r2SCAN run on YB2C (Pbam), S dopant on a B site (next to 1 B and 2 C), 1/16 substitution finished: substitutional energy = 2.63 eV
HSE06 run on Co3Si (Cmcm) (remark: doubtful: the cells may be in different spin or electronic states, so their differences needn't come from the stated change) finished: electronic DOS in a window of about ±0.2 eV centered on the Fermi energy = 0.388 states/eV per atom, degree of spin polarisation around EF = -26.18 %, maximum spin magnetic moment on a single atom = 2.054 Bohr magnetons
r2SCAN run on Y3N2 (R-3m), neutral N interstitial, 35-atom cell finished: maximum host-atom displacement = 0.129 Å
optPBE-vdW run on MgCdZn3Te5, (010) film, about 9 Å thick (on the ordered crystal's own axes), with S for the outermost Te finished: ionisation energy = 5.63 eV
HSE12s run on HfAuAg (P4/nmm), Ga dopant on an Au site, 1/8 substitution finished: electronic DOS in a window of about ±0.4 eV centered on the Fermi energy = 0.359 states/eV per atom
PBEsol+DMFT run on MnIn2GeO6 (R3), neutral In-on-Mn antisite defect, supercell of 40 atoms finished: highest long-lived on-site d-electron moment in the paramagnetic (PM) phase = 4.836 Bohr magnetons, max. instantaneous d moment = 4.853 Bohr magnetons
r2SCAN run on Ti6Ir7Al16 (Fm-3m), Cd dopant on an Al site (13-fold site), 1/16 substitution finished: unit cell dimension a = 12.14 Å, mean dopant-site bond length (CN = 13) = 2.905 Å, relative variation of the volume per atom = 1.472 %
LDA+SOC run on uranium trisilicide (Pm-3m) finished: electronic DOS in a window of about ±0.4 eV centered on the Fermi energy = 0.851 states/eV per atom
HSE06 run on NiAl2 (I4/mmm) finished: calculated band-gap energy = 0.00 eV
PBEsol run on Ge3C (Imm2) finished: volume per atom = 17.0 Å^3/atom
r2SCAN+D3(BJ) run on HfZrTiTe6 (P3m1), neutral Te monovacancy (site 1 of 6), supercell of 36 atoms finished: electronic DOS in a window of about ±0.4 eV centered on the Fermi energy = 0.425 states/eV per atom
PBEsol run on Nb2MoO8 (P1), Zr substituting for Nb (site 2 of 2), 1 in 6 finished: substitutional energy = 0.34 eV
PBEsol run on Ba6GaBiSb (P-6) finished: formation energy = -0.65 eV atom⁻¹
r2SCAN+rVV10 run on Mn4AuC2As(11-20) (P-6m2), 7.4-Å-thick slab finished: magnetization M = 1.48 Bohr magnetons per atom
r2SCAN run on Rh6SnSb (Fm-3m) finished: electronic DOS in a window of about ±0.4 eV centered on the Fermi energy = 0.892 states/eV per atom
rev-vdW-DF2 run on Br2ICl (C2/m) finished: B0 = 12 GPa
EAM (force field) run on Fe3Ni5 (R3m) finished: B0 = 197 GPa
PBEsol run on V4AuCuC2 (P-6m2), Zn dopant on a Cu site, 1/4 substitution finished: substitutional energy = -0.59 eV
HSE06 run on MoRh2Al (P4/mmm) finished: electronic DOS in a window of about ±0.4 eV centered on the Fermi energy = 0.269 states/eV per atom
r2SCAN run on HfCrAuSi2 (I-4m2) finished: magnetization M = 0.63 Bohr magnetons per atom
HSE06 run on Sc3Hf5N8 (R-3m), neutral Hf monovacancy (site 2 of 3), supercell of 32 atoms finished: electronic DOS in a window of about ±0.4 eV centered on the Fermi energy = 0.169 states/eV per atom
HSE06 run on CsRbTlSb(100) (Imm2), 4.6-Å-thick slab (remark: doubtful: it includes the strain energy of another functional's geometry) finished: surface formation energy = 0.19 J/m^2
LDA run on Mn4Co8Zn3In (Pm-3m) finished: electronic DOS in a window of about ±0.4 eV centered on the Fermi energy = 1.083 states/eV per atom, degree of spin polarisation around EF = 51.14 %, modulus of rigidity (Hill average) = 78.56 GPa, E_Hill = 211.5 GPa, highest zone-center phonon frequency of the computed cell = 313.7 1/cm, maximum spin magnetic moment on a single atom = 2.462 Bohr magnetons
vdW-DF2 run on Cu2Al3 (P-3m1) finished: electronic DOS in a window of about ±0.4 eV centered on the Fermi energy = 0.273 states/eV per atom
PBEsol run on Ti3Nb2VN6 (Pmm2), W dopant on a Nb site (site 1 of 2), 1/8 substitution finished: substitutional energy = 1.99 eV
optB88-vdW run on orthorhombic Pt3Si finished: electronic DOS in a window of about ±0.4 eV centered on the Fermi energy = 0.325 states/eV per atom
PBEsol run on BaY2S3(10-10) (P-3m1), 3.4-Å-thick slab finished: surface formation energy = 1.30 J/m^2
HISS run on RbSnInCl6(11-20) (P312), 3.5-Å-thick slab finished: E_vac − E_CBM = 3.55 eV
HISS run on Mg2Pd5Al (Pbam) finished: electronic DOS in a window of about ±0.4 eV centered on the Fermi energy = 0.169 states/eV per atom
vdW-DF3-opt1 run on Mg4Zr5 (I4/mmm) (remark: doubtful: it includes the strain energy of another functional's geometry) finished: formation energy = 0.05 eV atom⁻¹
PBEsol run on Pd8AuSn2 (C2/m), (001) surface, 12.1 Å film finished: WF = 4.70 eV
DD-r2SCANH run on chalcopyrite CuBS2 finished: calculated widest DOS gap near the Fermi level EF = 2.828 eV, calculated HOMO-LUMO energy gap ΔEHL = 2.828 eV [experiment: optical gap 3.61 eV (at an unstated temperature, by diffuse reflectance, on a powder)]